First-principles data

| compound | space group | case | theory | remark | result | experiment |
|---|---|---|---|---|---|---|
| Mg4Hg2Se3Te3 | #156 | - | HSE06 | - | calculated lowest direct bandgap 0.305 eV | - |
| LaFeO3 | P-3m1 | - | AM05 | doubtful: it includes the strain energy of another functional's geometry | heat of formation -2.12 eV per atom | LaFeO3 (Pnma): formation enthalpy = -1374 kJ/mol (298 K) |
| AuKS | #63 | under uniaxial strain of -1.6% in the [001] direction | PBEsol | - | electron effective mass m* 0.43 mₑ | - |
| β-tin monosulfide | #63 | -0.5% (100) biaxial strain | PBEsol | - | distance from tin to the furthest atom in its first coordination sphere 2.863 angstrom | - |
| NbBiPb2O6 | #38 | -3% biaxial strain in (010), no Poisson relaxation | RPBE | doubtful: it relaxed to a cell whose proportions differ from the given one's by over 8% | electron effective mass m* 0.53 mₑ | - |
| W7Ta | #10 | under uniaxial strain of -2.25% in the [001] direction | PBEsol | - | lattice parameter a 2.763 angstrom; b 9.004 angstrom; unit cell dimension c 5.130 angstrom; crystal density 19.38 g/cm3; mean nearest-neighbour (NN) spacing 2.696 angstrom; shortest bond length from Ta to its first coordination sphere 2.697 angstrom | - |
| InSc2Y3N6 | #10 | uniaxial strain ∥ [100]: +1.5%, transverse dimensions constant | PBEsol | - | electron effective mass m* 0.25 mₑ | - |
| Ga3YN4 | #221 | same cell size and shape as ScGa3N4 | SevenNet-0 (machine-learned potential) | - | vL (polycrystal) 8.517 km/s; shear sound speed (polycrystalline) 4.331 km/s; Debye temperature derived from elastic moduli 663.9 K | - |
| ordered Mg0.75Zn0.25O | #221 | - | r2SCAN+rVV10 | - | Voigt–Reuss–Hill shear modulus 121.3 GPa; VRH Young's modulus 296.1 GPa; energy per atom referenced to the R-3m structure -2.96 meV per atom | - |
| In3BiO6 | #146 | +2% biaxial strain in (0001), no Poisson relaxation | LDA | - | electron effective mass m* 0.85 mₑ | - |
| In8Te3Se3S2 | #6 | - | HSE06@PBE | - | calculated lowest direct bandgap 0.830 eV | - |
| zinc telluride | - | +0.75% (001) biaxial strain | PBE | - | cell volume per atom 29.7 Å³/atom | unstrained ZnTe (F-43m): volume = 28.22 Å³/atom (diffraction) |
| t-zirconia | - | - | GW (G₀W₀@PBEsol) | - | calculated lowest direct bandgap 5.786 eV | ZrO2 (tetragonal, P42/nmc): smallest direct gap = 5.87 eV (film, nanostructure, 5 nm layers in Al2O3 nanolaminate, Al2O3 absorption subtracted, optical transmission and reflection) |
| Cu7NiO8 | R-3m | - | PBE+U | - | heat of formation -0.85 eV per atom | - |
| NiCoSi4 | #123 | uniaxial strain ∥ [001]: +2%, transverse dimensions constant | PBE | - | mean nearest-neighbour (NN) spacing 2.336 angstrom; shortest bond length from Si to its first coordination sphere 2.331 angstrom; distance from silicon to the furthest atom in its first coordination sphere 2.800 angstrom | - |
| WAsI | P-6m2 | - | rev-vdW-DF2 | - | density of states within about 0.2 eV of the Fermi energy 0.882 states/eV per atom | - |